bismuth oxyselenide (Bi2O2Se) (I4/mmm) ([001]–[100] shear strain: +0.75%) was studied in vdW-DF2 (remark: doubtful: the gap is so narrow that the bands may be inverted), where its harmonic average of the effective mass of holes over crystal directions equals 0.559 m_e. In the lab, unstrained Bi2O2Se (I4/mmm) shows a hole mass of 0.3 m_e (single crystal, transverse, ARPES).
YAlCO (R-3m) (uniaxial strain ε = -0.8% along [11-20]) was studied in PBEsol, where its harmonic average of the effective mass of holes over crystal directions equals 0.419 m_e, its ΔE vs. the undeformed cell equals 0.749 meV per atom and its uniaxial stress (tension positive) equals -2.179 GPa.
UCdO4 (R-3m) ((0001) plane strained biaxially by +4.5%) was studied in LDA, where its harmonic average of the effective mass of holes over crystal directions equals 2.350 m_e.
Within PBEsol, KNaPH (P3m1) (uniaxial strain ε = -1.5% along [11-20]) is found to have a harmonic average of the effective mass of holes over crystal directions of 1.019 m_e, a ΔE vs. the undeformed cell of 0.760 meV per atom and a uniaxial stress (tension positive) of -0.598 GPa.
In2AlPAs2 (Pm) (uniaxial strain ε = -1% along [001]) was studied in PBEsol, where its harmonic average of the effective mass of holes over crystal directions equals 0.101 m_e, its ΔE vs. the undeformed cell equals 0.848 meV per atom and its uniaxial stress (tension positive) equals -1.055 GPa.
CsGeO6Br (P312) was studied in r2SCAN (remark: doubtful: two programs disagree under PBEsol), where its harmonic average of the effective mass of holes over crystal directions equals 7.831 m_e.
nitrogen (N) (C2/c) (under 4 GPa pressure) was studied in GLLB-SC, where its harmonic average of the effective mass of holes over crystal directions equals 4.275 m_e.
GaBP2 (P-4m2) was studied in optB88-vdW, where its harmonic average of the effective mass of holes over crystal directions equals 0.253 m_e, its G_Hill equals 78.69 GPa, its VRH-averaged elastic modulus E equals 188.5 GPa, its c11 equals 216.1 GPa and its c12 equals 26.67 GPa.
Al4SnGeTe2 (I-4) (uniaxial strain ε = +2.4% along [110]) was studied in PBEsol, where its harmonic average of the effective mass of holes over crystal directions equals 0.180 m_e, its ΔE vs. the undeformed cell equals 3.361 meV per atom and its uniaxial stress (tension positive) equals 1.594 GPa.
Within PBEsol, BiSbSe3 (P-1) (remark: doubtful) is found to have a harmonic average of the effective mass of holes over crystal directions of 0.244 m_e.
Within LDA, C2H8ClNOGe (P-1) (under 4.5 GPa pressure) is found to have a harmonic average of the effective mass of holes over crystal directions of 1.964 m_e.
Within rVV10, α-ruthenocene (C10H10Ru) ([100]–[001] shear strain: +4.5%) (remark: doubtful: the cell isn't fully relaxed) is found to have a harmonic average of the effective mass of holes over crystal directions of 4.767 m_e, a ΔE vs. the undeformed cell of 0.594 meV per atom and a stress in shear of 0.450 GPa.
CdBe3S3Se (Amm2) was studied in PBEsol, where its harmonic average of the effective mass of holes over crystal directions equals 0.438 m_e.
Within GLLB-SC, Pb4H6Cl10Si4 (P-1) (remark: doubtful) is found to have a harmonic average of the effective mass of holes over crystal directions of 9.292 m_e.
AtIBr2 (Cmc21) (under 4 GPa pressure) was studied in MGGAC, where its harmonic average of the effective mass of holes over crystal directions equals 1.548 m_e.
Within PBEsol, TiSi4C5 (R3m) is found to have a harmonic average of the effective mass of holes over crystal directions of 0.899 m_e.